1. Bi1 O2 Sb1 Se1 [Cmmm, no. 65], (001) in-plane biaxial strain of -2.25%: HSE calculated minimum vertical band gap 1.556 eV
2. Ag3 Ru1 Sc4 [P4/mmm, no. 123]: r²SCAN-L density of electronic states g(E) within roughly 0.2 eV on either side of the Fermi level 0.766 states/eV per atom
3. LaCoGeN [P4/nmm]: r²SCAN theoretical density 7.454 g/cc, nearest-neighbor distance averaged over all atoms 2.149 Å, cell parameter a 3.854 Å, lattice parameter c 8.534 Å, Co-site bond length averaged over the 4 nearest neighbours 2.293 Å
4. Bi1 Ca2 Sb1 Se1 Sr2 [I4mm, no. 107]: GGA-PBEsol electron effective mass m* 0.25 mₑ
5. Mg2NiGaO6 [R3], +0.5% biaxial strain in the (0001) plane: vdW-DF2 density of electronic states g(E) within roughly 0.2 eV on either side of the Fermi level 0.550 states/eV per atom, near-E_F spin polarization -77.56 %, largest on-site spin moment 0.190 μ_B
6. Ga2 In3 Sb5 [I-4m2, no. 119], [110]–[001] shear strain: +3%: GGA-PBEsol E(ε) − E(0) 2.700 meV per atom, shear stress τ 0.902 GPa
7. Al1 Ga1 P2 [P3m1, no. 156], (0001) in-plane biaxial strain of -1%: PET-MAD-S 1.6 (machine-learned potential) volume 20.1 Å³/atom
8. Pb2AuO2I [R-3m]: GGA-PBEsol (remark: without LO-TO splitting) highest optical phonon frequency at Γ 563 cm-1
9. FeCo [Pnma]: GGA-PBEsol volume 10.9 Å³/atom; vs lab value: FeCo (Pm-3m): volume = 11.66 Å³/atom (diffraction)
10. B1 Co1 Ni1 [Aem2, no. 39], (100) in-plane biaxial strain of -0.75%: GGA-PBEsol cell parameter a 7.009 Å, cell length b 4.118 Å, lattice parameter c 6.921 Å, theoretical density 8.542 g/cc, nearest-neighbor distance averaged over all atoms 2.086 Å, shortest B nearest-neighbour distance 2.059 Å
11. ZnCuAl4O8 [F-43m], at 8 GPa: r²SCAN density of electronic states g(E) within roughly 0.4 eV on either side of the Fermi level 0.220 states/eV per atom, near-E_F spin polarization -98.08 %, largest on-site spin moment 0.653 μ_B
12. ErRu2GeC [Cmcm]: r²SCAN calculated VBM–CBM gap 0.00 eV
13. Ag3 La1 Sb2 [P-3m1, no. 164]: GGA-PBEsol cell parameter a 4.629 Å, lattice parameter c 7.336 Å, theoretical density 8.613 g/cc, nearest-neighbor distance averaged over all atoms 2.872 Å
14. Au1 Ba4 Pt2 Zn1 [P-6m2, no. 187], (11-20) in-plane biaxial strain of +2.4%: r²SCAN+SOC density of electronic states g(E) within roughly 0.2 eV on either side of the Fermi level 0.709 states/eV per atom
15. C1 In1 Nb3 [Cmcm, no. 63]: PET-OMat-S (machine-learned potential) volume 16.5 Å³/atom
16. Au1 Mn4 Tb1 [F-43m, no. 216]: PET-OMat-S (machine-learned potential) (remark: not the ground state) min. optical phonon freq. at Γ (imag. as negative) 91.64 cm-1